DFT results

[DFT-PBEsol] MgSi2 [P-3m1, no. 164]: density of electronic states g(E) within roughly 0.2 eV on either side of the Fermi level = 0.198 states/eV per atom, mean magnitude of the group velocity on the Fermi surface = 8.754 10⁵ m/s
[PET-OMat-S (machine-learned potential)] ZrV2TaSi8 [C222] (remark: without LO-TO splitting): highest-frequency Γ mode without LO–TO splitting = 449 cm^-1
[rVV10] HfMoSe2Te2 [P3m1, no. 156]: formation enthalpy = -0.54 eV/atom
[DFT-r2SCAN] CdZn3S3Se [R3m], +1% biaxial strain in the (0001) plane: computed band gap = 1.96 eV
[MACE-MPA-0+D3(BJ) (machine-learned potential)] BiOS2Sc [P4/nmm, no. 129] (remark: doubtful: the cell is unstable against strain in DFT): elastic constant C44 = 4.47 GPa, VRH Poisson's ratio = 0.376
[DFT (LDA)] GeO6Si2 [C2, no. 5], uniaxial strain ε = +3% along [100] (remark: doubtful: it includes the strain energy of another functional's geometry): E_strain = 6.970 meV atom⁻¹
[LAK] Zn2SnO4 [Pbam], -0.5% biaxial strain in the (001) plane: electron band mass = 0.23 m_0 [experiment: unstrained Zn2SnO4 (Fd-3m): electron mass = 0.23 m_e]
[DFT-r2SCAN] Ta2O5 (tantalum(V) oxide) [Cmmm, no. 65], uniaxial strain ε = -3% along [100] (remark: doubtful): directional harmonic mean hole mass ⟨1/mh*⟩⁻¹ = 2.255 m_0
[DFT (LDA)] ScCu2 [I4/mmm]: computed band gap = 0.00 eV
[PBE+U] FeKO3Sr [Cmce, no. 64]: formation enthalpy = -2.23 eV/atom
[DFT-PBEsol] CdO6Pt3 [Cmmm, no. 65], constrained to the Pt3ZnO6 lattice (remark: doubtful): directional harmonic mean hole mass ⟨1/mh*⟩⁻¹ = 0.798 m_0
[PBE+D3] trigonal Se [P3221], -3.6% biaxial strain in the (10-10) plane, other dimensions held: E_strain = 17.11 meV atom⁻¹, avg. in-plane stress (+ = tension) = -3.288 GPa
[PBE+D3(BJ)] Mo2NbSe8W [P3m1, no. 156], external pressure of 6 GPa: density of electronic states g(E) within roughly 0.4 eV on either side of the Fermi level = 0.215 states/eV per atom
[DFT-PBE] cubic calcium ruthenium trioxide, external pressure of 2.5 GPa: atomic volume = 12.0 Å3/atom [experiment: CaRuO3 (Pnma) at ambient pressure: volume = 11.29 Å³/atom (diffraction)]
[PET-OMat-S (machine-learned potential)] ZrC [P63/mmc]: incompressibility = 168 GPa [experiment: ZrC (Fm-3m): bulk modulus = 220 GPa (single crystal, 298 K)]
[PET-MAD-S 1.6+D3(BJ) (machine-learned potential)] S7Se3Sn5 [P3m1, no. 156], 30% unlike-species pairs, P3m1 ordering: formation enthalpy = -0.54 eV/atom
[DFT (LDA)] YCd4SbO4 [P4/mmm]: incompressibility = 95 GPa
[DFT (LDA)] CdCl2-type nickel dichloride [R-3m, no. 166], -4.5% biaxial strain in (0001), no Poisson relaxation: total magnetic moment per atom = 0.67 μB/atom
[DFT-PBEsol] CrLiS2 [C2/m, no. 12]: computed band gap = 0.78 eV
[rev-vdW-DF2] Ge2HfMgO5 [P3m1, no. 156]: directional harmonic mean hole mass ⟨1/mh*⟩⁻¹ = 4.677 m_0
[DFT-PBEsol] In4SSe5, sheet (remark: doubtful): electron band mass = 0.25 m_0
[DFT-PBEsol] Al3NiPt [P3m1, no. 156], external pressure of 16 GPa: density of electronic states g(E) within roughly 0.2 eV on either side of the Fermi level = 0.195 states/eV per atom
[rigid-ion Morse (force field)] Ni2O6TiZr [R3, no. 146]: incompressibility = 164 GPa
[DFT-PBE] HfTiB2 [R-3m]: ρλ figure of merit for basal-plane transport = 8.169 10⁻¹⁶ Ω m², ρλ along the c-axis = 8.376 10⁻¹⁶ Ω m²
[optB86b-vdW] cubic SrTiO3 [Pm-3m]: computed band gap = 1.81 eV [experiment: band gap = 3.2 eV (cubic perovskite)]
[DFT-PBEsol] IrCuF8 [Imm2], -0.75% uniaxial strain along [100]: total magnetic moment per atom = 0.20 μB/atom
[GFN1-xTB (tight binding)] AlIn2P3 [I-4m2, no. 119]: atomic volume = 24.6 Å3/atom
[PET-MAD-S 1.6+D3(BJ) (machine-learned potential)] S4TiZr [P3m1, no. 156], uniaxial strain ε = +1.5% along [11-20]: lowest zone-center optical phonon frequency (negative if imaginary) = 23.68 cm^-1
[DFT-PBEsol] AgCl2Na [R-3m, no. 166]: computed band gap = 2.38 eV
[Stillinger-Weber (force field)] CdHg2S5Zn2 [Imm2, no. 44], +0.75% (010) biaxial strain: atomic volume = 23.1 Å3/atom
[DFT-PBEsol] H2Li2O5Se [P2_1, no. 4], uniaxial strain ε = -0.8% along [001]: computed band gap = 4.15 eV
[RPBE] GeNi2Si [P2_1/m, no. 11]: atomic volume = 13.4 Å3/atom